{"compound": "Li2BeSbH", "space_group": "R3m", "method": "HSE", "volume [Å3/atom]": 15.2}
{"compound": "Ca2H7Re", "space_group": "#44", "method": "r²SCAN", "net magnetization [μ_B/atom]": 0.00}
{"compound": "AgClSr", "space_group": "#129", "method": "r²SCAN", "lowest plasma energy ħω_p over all polarisations [eV]": 0.60, "solar absorptance of a flat surface [%]": 44, "−ε′/ε″ (633 nm)": 0.13, "power reflection coefficient at 633 nm [%]": 52, "light transmittance τ_v of a layer of thickness 10 nm under daylight illumination [%]": 74}
{"compound": "InS2Tl-III", "expt.": "volume = 23.63 Å³/atom (diffraction)", "method": "r²SCAN+rVV10", "volume [Å3/atom]": 23.7}
{"compound": "CsIO6Sb4", "space_group": "#191", "method": "r²SCAN+rVV10", "formation energy per atom [eV atom⁻¹]": -1.47}
{"compound": "Ba2F6Zn", "space_group": "#87", "method": "HSE", "volume [Å3/atom]": 16.2}
{"compound": "LuZnGe", "space_group": "P63/mmc", "method": "r²SCAN, from the Fermi surface", "mean plasma frequency [eV]": 2.76}
{"compound": "Ba2O6TeZn", "space_group": "#166", "method": "r²SCAN+rVV10, averaged at 300 K", "average hole effective mass [m0]": 2.25}